First-principles data

With WC, we obtain for MgBa2B2S6 (C2/m, no. 12) (remark: doubtful) a hole effective mass (harmonic mean over directions) of 0.671 m0.

With SOGGA, we obtain for In5As4Sb (I-4m2, no. 119) a G_H of 24.19 GPa, a Young's modulus (Voigt–Reuss–Hill average) of 63.19 GPa, an elastic constant C11 of 92.32 GPa, an elastic constant C12 of 27.63 GPa, an elastic constant C13 of 43.55 GPa and an elastic constant C33 of 74.28 GPa.

With MACE-MPA-0 (machine-learned potential), we obtain for Zn2PdNiAs2 (P-4m2, no. 115) a maximum zone-centre vibrational frequency of the computational cell of 191.0 cm⁻¹.

With PBEsol, we obtain for K2AcAlSe4 (P2/m) (remark: doubtful) an orientationally averaged electronic relative permittivity ε_r,∞ of 6.187 and a long-wavelength refractive index n_∞ averaged over polarisation directions of 2.487.

Calculations on Ag3NaCl3Br (P4/mmm, no. 123) with PBEsol yield a longitudinal acoustic velocity (polycrystalline average) of 3.428 km/s, a shear sound speed (polycrystalline) of 1.450 km/s and a Debye temperature derived from elastic moduli of 176.2 K.

Calculations on MgHfAg4 (Cmmm) with HSE06 yield a D(E) averaged from about 0.4 eV below to about 0.4 eV above E_F of 0.331 states/eV per atom.

With RPA@r²SCAN, we obtain for LiInC (F-43m) a formation energy per atom of 0.30 eV atom⁻¹.

With r2SCAN, we obtain for kesterite-type ZnCu2GeSe4 a hole effective mass (harmonic mean over directions) of 0.154 m0.

With r2SCAN, we obtain for NaRbS (P4/nmm, no. 129) an average volume per atom of 27.8 A^3/atom. As measured, it has a volume of 27.78 Å³/atom (diffraction).

Calculations on HfOHI (R-3m, no. 166) with MACE-MPA-0+D3(BJ) (machine-learned potential) yield a formation energy per atom of -1.84 eV atom⁻¹.

Calculations on FeSi2 (P4/mmm) with PBEsol+DMFT yield a highest long-lived on-site d-electron moment in the paramagnetic (PM) phase of 0.184 Bohr magnetons, a largest instantaneous d-shell magnetic moment of 1.572 Bohr magnetons and a m*/m_band of 1.346.

Calculations on ScGa4AlP6 (P3m1) with r2SCAN yield an ε(0) of 11.7.

Calculations on MoTa3Si2 (Cmmm, no. 65) with mBEEF (remark: doubtful: it includes the strain energy of another functional's geometry) yield a formation energy per atom of -0.17 eV atom⁻¹.

With PBEsol, we obtain for ScAlN2 (R3m) (+3% uniaxial strain along [0001]) (remark: without LO-TO splitting) an ω_max(Γ) of 660 cm⁻¹.

With AM05+SOC, we obtain for V3WGa2C2 (P3m1) (remark: doubtful: it includes the strain energy of another functional's geometry) a formation energy per atom of -0.45 eV atom⁻¹.

With r2SCAN, we obtain for Ir4As4Te3Se (R3, no. 146) a formation energy per atom of -0.51 eV atom⁻¹.